r²SCAN run on NpIn3 [Pm-3m] finished: volume = 24.8 Å³/atom
mBEEF run on MgY2 [I4/mmm, tetragonal] finished: volume = 29.9 Å³/atom
vdW-DF-cx run on Tl4F3Br [Pmmm, orthorhombic] finished: volume = 25.7 Å³/atom
PBEsol run on bcc tungsten finished: volume = 15.7 Å³/atom [observed: volume = 15.85 Å³/atom (298 K, diffraction)]
TPSS run on B2 TiRu [Pm-3m] finished: volume = 14.3 Å³/atom [observed: volume = 14.42 Å³/atom (diffraction)]
r²SCAN run on Mg4TaNbO9 [P3c1, trigonal] finished: volume = 10.7 Å³/atom
PBEsol run on Ag2NiSiTe4 [I-42m, tetragonal] finished: volume = 27.2 Å³/atom
r²SCAN run on SrCl2 [P63/mmc] finished: volume = 25.1 Å³/atom [observed: SrCl2 (Fm-3m): volume = 28.23 Å³/atom (diffraction)]
PBEsol run on Zr4PtIn2Ga [I4/mmm] finished: volume = 19.6 Å³/atom
SevenNet-0 (machine-learned potential) run on MgSc2N [P63/mmc, hexagonal] finished: volume = 18.4 Å³/atom
rVV10 run on C26H8F4N4S2 [P21/c, monoclinic], under 1.5 GPa finished: volume = 10.6 Å³/atom [observed: C26H8F4N4S2 (P21/c) at ambient pressure: volume = 12.05 Å³/atom (298 K, diffraction)]
rev-vdW-DF2 run on Zr2SOH2Br2 [Pm, monoclinic] finished: volume = 17.1 Å³/atom
PBEsol run on PtPd2Cu9 [I4/mmm], I4/mmm order with 67% unlike pairs finished: volume = 12.3 Å³/atom
MACE-MPA-0 (machine-learned potential) run on ordered K0.5Rb0.5UO3 [Fm-3m, cubic], +3% uniaxial strain parallel to [111] finished: volume = 16.6 Å³/atom
PBEsol run on IrRh5Al8 [P2/m, monoclinic], biaxial ε∥ = -0.75%, (001) plane finished: volume = 14.5 Å³/atom
rev-vdW-DF2 run on VZrPtS6 [P3m1, trigonal] finished: volume = 19.4 Å³/atom